DFT results

| compound | space group | case | experiment | method | remark | result |
|---|---|---|---|---|---|---|
| AgCrS2 | R3m | biaxial ε_∥ = -2%, (0001) plane | unstrained AgCrS2 (R3m): volume = 17.93 Å³/atom (4 K, diffraction) | PBE+U | - | volume 18.5 Å³/atom |
| BeZnSe2 | P3m1 | - | - | PET-OMat-S (machine-learned potential) | - | volume 20.4 Å³/atom |
| ordered Zr0.5Ti0.5GeSi | F222 | - | - | PBE | - | calculated band gap 0.00 eV |
| tetragonal CuI | - | -2% [110] uniaxial strain | unstrained CuI (F-43m): band gap = 3.0 eV (approximate) | PBE0 | - | calculated smallest direct gap 3.451 eV |
| GeSi3O8 | P312 | P312 order with 38% unlike pairs | - | TPSS | doubtful: it includes the strain energy of another functional's geometry | energy relative to the P3 order -0.641 meV/atom |
| scheelite-type NaO4I | - | - | - | PBE | - | calculated band gap 1.87 eV |
| HfW2VSi4 | Pm | - | - | r²SCAN | - | formation energy -0.25 eV/atom |
| PdAgCu2 | P4/mmm | biaxial ε_∥ = +1.5%, (001) plane | - | PBEsol | - | calculated band gap 0.00 eV |
| CrNbC2 | P4/mmm | - | - | PET-OMat-S (machine-learned potential) | - | formation energy -0.08 eV/atom |
| ordered InTe0.5Se0.5 | R3m | - | - | PBE+D3(BJ) | - | mean distance to the nearest neighbour 2.748 Å; lattice constant a 4.174 Å; lattice constant c 25.36 Å; mean distance from the In site to its 4 nearest neighbours 2.763 Å |
| Ba2NbSnO6 | I4/m | - | - | PBEsol | - | density of states within about 0.2 eV of the Fermi level 0.185 states/eV per atom |
| AgCuO | Cmcm | - | - | PBE+D3(BJ) | - | electron effective mass 3.46 m_e |
| CoNi3Si2 | P-3m1 | - | - | PBEsol | doubtful: it includes the strain energy of another functional's geometry | formation energy -0.53 eV/atom |
| NaBeSb | P63/mmc | biaxial ε_∥ = -2.4%, (0001) plane | - | PBEsol+D3 | - | lowest optical phonon at the zone centre (negative if imaginary) 52.84 cm⁻¹ |
| Sr2ZrPbO6 | Amm2 | - | - | SevenNet-0+D3(BJ) (machine-learned potential) | - | formation energy -2.53 eV/atom |
| h-BN | P63/mmc | -1.5% uniaxial strain along [0001] | BN (hexagonal (layered), P63/mmc): smallest direct gap = 6.42 eV (film, 300 K, photocurrent excitation spectroscopy) | non-SCC DFTB+LJ (tight binding) | - | calculated smallest direct gap 3.336 eV |